First-principles data

compound  space group  case  theory  remark  result  experimental value
Au3In4Sn2  I-4m2, #119  -  PET-OMat-S (machine-learned potential)  -  elastic constant C44 15.73 GPa; Poisson's ratio (Hill average) 0.349; longitudinal speed of sound in a polycrystal 2.638 km/s; transverse speed of sound in a polycrystal 1.269 km/s; elastic Debye temperature 144.7 K  -
UIrGa5  P4/mmm, #123  neutral V_Ir center, 28-site supercell  DFT (PBEsol)  doubtful  spin polarisation near the Fermi level 10.29 %; largest spin moment on one atom 1.710 μB  -
Hf2PtPb  P4/mmm  -  HSE06 hybrid DFT  -  density of states within about 0.4 eV of the Fermi level 0.712 states/eV per atom; energy of mixing from Hf3Pb and Pt3Pb in the Pm-3m structure -314.9 meV/atom  -
Zr2Rh2Ag  P4/mbm, #127  Hf_Zr center, site fraction 1/12  DFT (PBEsol)  -  substitution energy 0.0 eV  -
tetragonal PbTiO3  P4mm, #99  -  PET-MAD-S 1.6+D3(BJ) (machine-learned potential)  -  bulk modulus 82 GPa  bulk modulus = 81.56 GPa
Hf2TiS5Se  Cm, #8  -  HSE06+D3  -  theoretical band gap 1.2 eV  -
CsCu4S3  P4/mmm, #123  neutral O_i center, 32-atom cell, chemical potentials of the pure elements  DFT-LDA  doubtful: it includes the strain energy of another functional's geometry  formation energy -1.5 eV  -
Ni5SnGe  P4/mmm, #123  -  r2SCAN meta-GGA  doubtful: the average over energy may be far from the value at the Fermi level itself, and can even change the other way  density of states within about 0.4 eV of the Fermi level 0.441 states/eV per atom  -
Mg3ZrAu2  Pmc21  neutral Mg vacancy (next to 5 Au and 8 Mg), 24-atom cell, from the pure elements  r2SCAN meta-GGA  doubtful: it includes the strain energy of another functional's geometry  formation energy 0.9 eV  -
Ag2In3  C2/m, #12  (110) surface, slab thickness = 9.0 Å  SevenNet-l3i5 (machine-learned potential)  -  surface energy 0.4 J/m2  -
SrHg3  P6_3/mmc, #194  (0001) surface, slab thickness = 7.6 Å  r2SCAN meta-GGA  -  mean distance to the nearest neighbour 3.281 Å; distance between the film's outermost nuclei 5.447 Å; shortest distance between two atoms 3.162 Å  -
Ag3AsO4  P-1, #2  -  GW (G0W0 from r2SCAN)  -  theoretical widest gap near the Fermi level 1.314 eV; theoretical gap between filled and empty levels 1.314 eV  Ag3AsO4 (P-43n): band gap = 1.55 eV (powder, diffuse reflectance)